First-principles data

Task: estimate the SevenNet-l3i5 (machine-learned potential) result for orthorhombic BeMn4Se3Te2 [Imm2] (remark: not the ground state).
Answer: V/N 26.6 Å^3/atom

Task: estimate the GGA-PBEsol result for Mg4SSe2Te [I-42m].
Answer: G_Hill 14.73 GPa, Young's modulus (Voigt–Reuss–Hill average) 40.02 GPa, c11 58.38 GPa, c12 41.55 GPa and c13 41.67 GPa

Task: estimate the GGA-PBEsol result for orthorhombic Pt3Pd2In [Fddd] (under an applied pressure of 2.5 GPa).
Answer: calculated bandgap energy 0.00 eV

Q: What does GGA-PBEsol give for monoclinic Zr2NbVO8F2 [Cm]?
A: The V/N is 14.0 Å^3/atom.

Task: estimate the SevenNet-0 (machine-learned potential) result for SrCuF6 [R-3m] (remark: without LO-TO splitting).
Answer: highest phonon wavenumber at q = 0 (without LO–TO splitting) 505 cm-1

Q: What does LAK give for hexagonal TiMoCo6 [P-6m2] (under an applied pressure of 16 GPa)?
A: The density of states N(E) averaged over approximately E_F ± 0.2 eV is 0.671 states/eV per atom.

Task: estimate the MACE-MPA-0 (machine-learned potential) result for TaWN [P4/nmm].
Answer: lowest optical phonon frequency at Γ (imaginary shown as negative) 64.40 cm-1

Q: What does HSE06+D3 give for triclinic C26H18Se2 [P-1] (under an applied pressure of 4 GPa)?
A: The maximum first-shell bond length around hydrogen is 1.082 Å and the relative change in volume ΔV/V_0 is -18.24 %.

Task: estimate the LC-ωPBE result for trigonal Ca2CdO3 [P-3m1].
Answer: calculated bandgap energy 9.31 eV

Task: estimate the rVV10 result for tetragonal Cu2MnGeS4 [I-42m] (+2% (001) biaxial strain).
Answer: V/N 19.9 Å^3/atom

Q: What does r²SCAN give for orthorhombic TiNi3 [Pmmn]?
A: The V/N is 11.5 Å^3/atom.
Experiment gives TiNi3 (P63/mmc) a volume of 11.67 Å³/atom (diffraction).

Q: What does GGA-PBEsol give for tetragonal IrRhGe4 [P4/mmm]?
A: The density of states N(E) averaged over approximately E_F ± 0.2 eV is 0.418 states/eV per atom.

Q: What does PET-OMAD-S (machine-learned potential) give for InAlSb2 [R3m] (-2% biaxial strain in the (0001) plane)?
A: The V/N is 30.9 Å^3/atom.

Q: What does RPA@PBEsol give for trigonal Hf2Mn4Al3 [P-3m1] (ferromagnetic configuration) (remark: doubtful: it includes the strain energy of another functional's geometry)?
A: The ΔE_f is -0.26 eV per atom.

Q: What does MACE-MPA-0 (machine-learned potential) give for NiCrF5 [C2/c] (remark: without LO-TO splitting)?
A: The highest phonon wavenumber at q = 0 (without LO–TO splitting) is 630 cm-1.

Task: estimate the MS2 result for orthorhombic Ag2Al [Pmmn] (-1.5% (001) biaxial strain).
Answer: density of states N(E) averaged over approximately E_F ± 0.2 eV 0.311 states/eV per atom

Q: What does LDA give for orthorhombic zirconium trisulphide (ZrS3) [Cmcm] ([001] axis strained by +1.5%, remaining dimensions unchanged)?
A: The calculated direct band gap is 0.931 eV.
When unstrained ZrS3 (ZrSe3 type, P21/m) is measured, the smallest direct gap is 2.57 eV (single crystal, E perpendicular to b, optical absorption).

Task: estimate the TPSS result for tetragonal Nb2MoRu [P4/mmm] (at the lattice parameters of Nb2MoCo) (remark: doubtful).
Answer: average v_F 3.694 10⁵ m/s

Task: estimate the r²SCAN result for tetragonal ScPt2Cd [P4/mmm] (under an applied pressure of 5 GPa).
Answer: relative change in volume ΔV/V_0 -2.962 %

Q: What does GGA-PBEsol give for monoclinic Ta2Nb2Cr6CoNi [P2/m]?
A: The density of states N(E) averaged over approximately E_F ± 0.4 eV is 1.252 states/eV per atom.

Task: estimate the GGA-PBEsol result for SmCoSi [P4/nmm] (at 3 GPa).
Answer: relative change in volume ΔV/V_0 -4.120 %

Q: What does LDA give for rhombohedral Ga3AlPSb3 [R3m] (remark: doubtful: it includes the strain energy of another functional's geometry)?
A: The ΔE_f is -0.15 eV per atom.

Q: What does r²SCAN give for VO2 [C2/m]?
A: The average of the 6 shortest interatomic distances from the V site is 1.924 Å.

Q: What does LDA give for rhombohedral CsInCl3 [R-3]?
A: The calculated bandgap energy is 1.33 eV.
When CsInCl3 (charge-ordered distorted double perovskite, I4/m) is measured, the optical gap is 2.9 eV (300 K, optical absorbance in diamond anvil cell).